Computed values

r²SCAN predicts that Cu3OsHo4 (space group Im-3m) has an average volume per atom of 19.8 Å³/atom.

vdW-DF3-opt2 predicts that CuKSe (space group P6_3/mmc) has an average volume per atom of 23.9 Å³/atom. In the lab, it shows a volume of 24.06 Å³/atom (diffraction).

r²SCAN predicts that HfCs2Te2Se (space group C222_1) has an average volume per atom of 42.8 Å³/atom.

r²SCAN predicts that FeSr4OS4 (space group R-3m) has an average volume per atom of 23.9 Å³/atom.

GGA-PBE gives CrNa2S2 (space group Cmc2_1) an average volume per atom of 21.6 Å³/atom.

r²SCAN gives ScCoSn (space group Pnma) (no spin) an average volume per atom of 18.0 Å³/atom.

r²SCAN gives Li3NaN4 (space group Cmmm) (no spin) an average volume per atom of 9.3 Å³/atom.

r²SCAN gives BaAg2CdP2O8 (space group C2/m) (no spin) an average volume per atom of 13.6 Å³/atom.

r²SCAN+rVV10 predicts that CuMoCl5 (space group C2/m) has an average volume per atom of 21.8 Å³/atom.

r²SCAN+rVV10 predicts that Cd2Ba3O3Se2 (space group R3m) has an average volume per atom of 24.2 Å³/atom.

r²SCAN+U gives VGa2La2O7Br (space group P4bm) an average volume per atom of 15.4 Å³/atom.

GGA-PBE gives potassium hexafluoroniobate (KNbF6) (space group Fm-3m) an average volume per atom of 24.5 Å³/atom. When KNbF6 (P-4c2) is measured, the volume is 16.85 Å³/atom (diffraction).

GGA-PBE predicts that Na2RbSbS4 (space group I-42m) has an average volume per atom of 29.7 Å³/atom.

r²SCAN predicts that RbVNiAs2 (space group P4/nmm) has an average volume per atom of 22.7 Å³/atom.

r²SCAN predicts that CdSr2N2 (space group I4/mmm) (no spin) has an average volume per atom of 20.3 Å³/atom.

r²SCAN+rVV10 gives V3Ti2Mn3O12 (space group P1) an average volume per atom of 10.3 Å³/atom.

HSE06+D3 predicts that NbNaS2 (space group P6_3/mmc) has an average volume per atom of 16.7 Å³/atom. As measured, it has a volume of 17.81 Å³/atom (diffraction).

GGA-PBE gives YAu6In (space group P4/mmm) an average volume per atom of 19.6 Å³/atom.

r²SCAN+rVV10 predicts that ThGe (space group Fm-3m) has an average volume per atom of 28.0 Å³/atom. Experimentally, it has a volume of 27.45 Å³/atom (diffraction).

r²SCAN gives AlTlPd6 (space group P4/mmm) an average volume per atom of 15.5 Å³/atom.

HSE gives KNaFeO(PO4) (space group P21/m) an average volume per atom of 16.2 Å³/atom.

r²SCAN+rVV10 predicts that PtPoO4 (space group Pbcn) has an average volume per atom of 12.3 Å³/atom.

r²SCAN gives FeCsPO4 (space group Pnma) an average volume per atom of 17.4 Å³/atom.

GGA-PBE predicts that AlLiKF5 (space group C2/c) has an average volume per atom of 13.5 Å³/atom.